Calculated properties

orthorhombic RbLiCl2 (Cmcm, No. 63), selenium incorporated on the chlorine sublattice (4-fold site), 1 of 24 replaced / GGA-PBEsol / net μ_spin per cell 1 μ_B / maximum local spin moment 0.579 μ_B
monoclinic IrPd3Ni4Si8 (Cm, No. 8), neutral native palladium interstitial, 32-atom host supercell, chemical potentials taken from the elemental phases / PET-MAD-S 1.6 (machine-learned potential) / formation energy E_f 0.08 eV
La2CoSi (R3m), (11-20) surface, 8.1 Å film / GGA-PBEsol / density of states within about 0.2 eV of the Fermi energy 1.020 states/eV per atom
monoclinic Sr4CrFeO6 (C2/m, No. 12) / GGA-PBEsol (remark: not the ground state) / magnetic moment 0.49 μB/atom
tetragonal LaFeGe3(100) (I4mm, No. 107), film thickness 8.6 Å / r²SCAN / magnetic moment 0.31 μB/atom
tetragonal Ca2Ir2In (P4/mbm, No. 127) / r²SCAN / calculated Eg 0.00 eV
rhombohedral InCrO3 (R-3, No. 148) / r²SCAN / maximum local spin moment 2.598 μ_B; vs experiment: InCrO3 (Pnma): ordered moment = 2.5 μB (for Cr, at 1.5 K, by neutron diffraction, on a polycrystal)
cubic Ni8N(111) (Fm-3m, No. 225), film thickness 12.3 Å / HISS / magnetic moment 0.69 μB/atom
trigonal K2Pb2Ge2O7 (P-3, No. 147), neutral oxygen monovacancy (4-fold site), 26-atom simulation cell / SOGGA / calculated widest gap in the density of states around EF 2.011 eV / calculated highest occupied to lowest unoccupied eigenvalue gap 2.011 eV
triclinic AgBSe2 (P-1, No. 2) / PET-MAD-S 1.6+D3(BJ) (machine-learned potential) (remark: without LO-TO splitting) / maximum zone-center phonon frequency (no LO-TO splitting) 855 cm-1
hexagonal HfPdAs(10-10) (P-62m, No. 189), film thickness 11.5 Å / HSE / work function φ 3.94 eV
trigonal Nb2Mo2S7Se (P3m1, No. 156), arsenic incorporated on the sulfur sublattice (site 1 of 7), 1 of 21 replaced / PET-OMAD-S (machine-learned potential) (remark: doubtful: it includes the strain energy of another functional's geometry) / substitutional energy 2.05 eV